Calculated properties

Q: What does r²SCAN+U give for SrWF6 (P-1)?
A: The highest spin moment in any atom-centred sphere is 0.92 μ_B.

Task: estimate the r²SCAN+U+rVV10 result for MoKCsBr6 (P312).
Answer: highest spin moment in any atom-centred sphere 1.63 μ_B

Q: What does r2SCAN meta-GGA give for Li3GdAs2 (P-3m1)?
A: The highest spin moment in any atom-centred sphere is 7.03 μ_B.

Q: What does r2SCAN meta-GGA give for Rh3EuC (Pm-3m)?
A: The highest spin moment in any atom-centred sphere is 6.47 μ_B.

Q: What does r2SCAN meta-GGA give for Ni2UGe2 (I4/mmm)?
A: The highest spin moment in any atom-centred sphere is 2.36 μ_B.

Q: What does r2SCAN meta-GGA give for NbFeB2 (Pnma)?
A: The highest spin moment in any atom-centred sphere is 2.15 μ_B, the average spin splitting within 1 eV below the valence band maximum is 0.079 eV, the mean spin splitting ⟨ΔE_s⟩ of the empty bands (lowest 1 eV) is 0.069 eV and the stabilization energy of the best altermagnetic state over the best competing magnetic state is 55 meV per magnetic atom.

Task: estimate the r2SCAN meta-GGA result for Co2TaMg (Fm-3m).
Answer: highest spin moment in any atom-centred sphere 1.30 μ_B

Q: What does r²SCAN+U give for BaFe2O(BO3)2 (R32)?
A: The highest spin moment in any atom-centred sphere is 3.68 μ_B and the stabilization energy of the best altermagnetic state over the best competing magnetic state is -7.7 meV per magnetic atom.

Q: What does r²SCAN+U give for Nb2CrO6 (C2/m)?
A: The highest spin moment in any atom-centred sphere is 3.09 μ_B.

Task: estimate the r²SCAN+U result for FeLiGe2O6 (C2/c).
Answer: highest spin moment in any atom-centred sphere 3.94 μ_B
Experimentally, FeLiGe2O6 (P21/c) has an ordered moment of 4.48 μB (for Fe, at 1.5 K, by neutron diffraction).

Q: What does r2SCAN meta-GGA give for Pd12CrTe3 (P4/mmm)?
A: The highest spin moment in any atom-centred sphere is 3.54 μ_B.

Task: estimate the r2SCAN meta-GGA result for In4Ti3Hf (Pmma).
Answer: highest spin moment in any atom-centred sphere 0.93 μ_B and stabilization energy of the best altermagnetic state over the best competing magnetic state -13 meV per magnetic atom

Task: estimate the r²SCAN+U result for Os3MnLa5O16 (P-1).
Answer: highest spin moment in any atom-centred sphere 4.13 μ_B

Task: estimate the r2SCAN meta-GGA result for V2NiGa (P4/mmm).
Answer: highest spin moment in any atom-centred sphere 1.03 μ_B and stabilization energy of the best altermagnetic state over the best competing magnetic state -6.0 meV per magnetic atom

Task: estimate the r2SCAN meta-GGA result for CeNaSiS4 (P2_1/m).
Answer: highest spin moment in any atom-centred sphere 0.99 μ_B

Task: estimate the r2SCAN meta-GGA result for AgAsF7 (Imma).
Answer: highest spin moment in any atom-centred sphere 0.47 μ_B, average spin splitting within 1 eV below the valence band maximum 0.014 eV, mean spin splitting ⟨ΔE_s⟩ of the empty bands (lowest 1 eV) 0.012 eV and stabilization energy of the best altermagnetic state over the best competing magnetic state 0.0 meV per magnetic atom

Task: estimate the r²SCAN+rVV10 result for MnYBa2S5 (Cmc2_1).
Answer: highest spin moment in any atom-centred sphere 3.46 μ_B and stabilization energy of the best altermagnetic state over the best competing magnetic state -14 meV per magnetic atom

Q: What does r2SCAN meta-GGA give for Fe4LaGe6 (I-42m)?
A: The highest spin moment in any atom-centred sphere is 1.63 μ_B and the stabilization energy of the best altermagnetic state over the best competing magnetic state is -13 meV per magnetic atom.

Q: What does r2SCAN meta-GGA give for Co3Ni2S8 (P6_3mc)?
A: The highest spin moment in any atom-centred sphere is 0.24 μ_B, the average spin splitting within 1 eV below the valence band maximum is 0.008 eV, the mean spin splitting ⟨ΔE_s⟩ of the empty bands (lowest 1 eV) is 0.006 eV, the max. current spin polarization P_max is 0.0 % and the stabilization energy of the best altermagnetic state over the best competing magnetic state is 0.2 meV per magnetic atom.

Task: estimate the r2SCAN meta-GGA result for Co4La3Si4 (I-43m).
Answer: highest spin moment in any atom-centred sphere 0.96 μ_B and stabilization energy of the best altermagnetic state over the best competing magnetic state -61 meV per magnetic atom

Q: What does r²SCAN+U give for FeNa2O3 (P-1)?
A: The highest spin moment in any atom-centred sphere is 3.28 μ_B.

Task: estimate the r²SCAN+rVV10 result for TcTl2I2Cl4 (C2/m).
Answer: highest spin moment in any atom-centred sphere 2.03 μ_B

Q: What does r²SCAN+U give for RbCr5O8 (C2/m)?
A: The highest spin moment in any atom-centred sphere is 2.43 μ_B.

Task: estimate the r²SCAN+rVV10 result for CoGd4I5 (P-1).
Answer: highest spin moment in any atom-centred sphere 7.12 μ_B